Calculated properties

formula, space group, case, experimental value, functional, volume [Å^3/atom]
tetragonal KTlTe2, I4/mcm, -, -, r²SCAN, 35.7
triclinic CsPb2InSe6, P1, -, -, HSEsol, 32.6
hexagonal Hf3Ta2Si3N, P63/mcm, -, -, r²SCAN, 15.3
orthorhombic CoMnN2, Pna21, -, -, r²SCAN, 10.4
trigonal BaFe2O4 (barium monoferrite), P-31m, -, BaFe2O4 (Cmc21): volume = 15.40 Å³/atom (diffraction), r2SCAN+U, 15.8
ZrTcP, Pnma, -, -, r²SCAN, 15.6
monoclinic KIF4 (potassium tetrafluoroiodate(III)), C2/m, -, -, PBE0, 20.8
rhombohedral Mn3NiSi4, R3, no spin, -, r²SCAN, 11.1
orthorhombic TlBa2LaCu2O7, Pmm2, -, -, r²SCAN, 14.9
tetragonal SbBr2F, I-4, -, -, PBE+D3, 32.9
orthorhombic Li4PbO4 (lithium orthoplumbate), Cmcm, -, volume = 10.99 Å³/atom (diffraction), PBE, 11.3
hexagonal V2BeB6, P6/mmm, -, -, r²SCAN, 7.6
LiFeTe2, I-42d, -, -, r²SCAN, 29.4
monoclinic Gd5Mo2O12, C2/m, -, -, PBE, 13.9
rhombohedral NiBO3, R-3c, -, -, r2SCAN+rVV10, 8.1
trigonal CdTe (cadmium(II) telluride), P-3m1, -, CdTe (F-43m): volume = 34.01 Å³/atom (diffraction), r2SCAN+rVV10, 33.6